D019 Fe3Ga, +3% (0001) biaxial strain by PBEsol => magnetic moment 1.61 μB/atom
CaTiH5 [Imma] by r²SCAN+D3(BJ) => density of states N(E) averaged over approximately EF ± 0.4 eV 0.143 states/eV per atom, electron spin polarization in an energy window around EF 71.51 %, largest on-site spin moment 0.556 μB
CrNiSn [F-43m] by PBEsol+DMFT (remark: not the ground state) => calculated band-gap energy 0.00 eV
LuAuAg [No. 107] by LDA => E_form -0.65 eV/atom
Pd4Ni [No. 139] by HSE06 (remark: doubtful: it includes the strain energy of another functional's geometry) => E_form -0.16 eV/atom
Li2TeF6 [P-31m], P-31m order with 33% unlike pairs by r2SCAN => harmonic average of the effective mass of holes over crystal directions 2.770 m_e, total energy with respect to the P-31m configuration with 67% unlike-atom pairs 484.6 meV/atom
Ti3TaAl2C2 [No. 164], constrained to the Hf3TaAl2C2 lattice by vdW-DF2 => calculated band-gap energy 0.00 eV
β-Lu2Si2O7, under +1.12% shear between [001] and [010] by HSE06 => calculated band-gap energy 6.51 eV [experiment: unstrained Lu2Si2O7 (C2/m): optical gap 7.15 eV (10 K, exciton peak in synchrotron VUV luminescence excitation)]
C4H6O2 [No. 14], under 1.5 GPa by GW (G0W0@PBE) => calculated smallest direct gap 8.431 eV
CdBe3S3Se [No. 25] by revPBE0 => calculated smallest direct gap 4.429 eV
PbSi2Ge3 [No. 22] by PET-MAD-S 1.6 (machine-learned potential) => energy relative to the ordered C2221 structure 14.51 meV/atom
Ga3TiSn2N2 [P3m1] by rev-vdW-DF2 => density of states N(E) averaged over approximately EF ± 0.2 eV 0.368 states/eV per atom
CrAu5 [No. 12] by LDA (remark: doubtful: it includes the strain energy of another functional's geometry) => E_form 0.15 eV/atom
HgCd4S3Se2 [No. 44] by r2SCAN => conduction-band effective mass 0.10 m_e
MgHgS2 [No. 8] by r2SCAN => average volume per atom 24.2 Å3/atom
CoZr4N5 [I4/m] by LDA (VWN) (remark: not the ground state) => magnetic moment 0.24 μB/atom
LiH4PCO3 [No. 14], -2.4% axial strain in the [010] direction by r²SCAN+D3(BJ)-ATM => strain-induced change in total energy 0.602 meV/atom, σ_uniaxial (tensile > 0) -0.808 GPa
Ba2Ru2AsPF2 [Imma], +1.5% shear strain between [100] and [001] by r2SCAN => mean distance to the closest neighbouring atom 2.480 Å, smallest first-neighbour distance of arsenic 2.442 Å, distance from As to its farthest first-shell neighbor 2.448 Å
CrAs2 [No. 34], under 10 GPa by mBJ => magnetic moment 0.00 μB/atom
PbHg2S3 [Cc], on the lattice of CdHg2S3 by PBEsol => median of the energy distribution of optical transitions 3.783 eV
Sn3Zn2CdS3Se3 [No. 8] by MACE-MPA-0 (machine-learned potential) => E_form -0.45 eV/atom
PdPt3Se8 [R-3], +1.6% biaxial strain in the (0001) plane by v2-sregTM => density of states N(E) averaged over approximately EF ± 0.4 eV 0.647 states/eV per atom
MgIn2SiN4 [No. 121], +0.8% (001) biaxial strain by LAK => conduction-band effective mass 0.22 m_e
La2PdP2 [No. 194], under 1.5 GPa by r2SCAN => average volume per atom 23.4 Å3/atom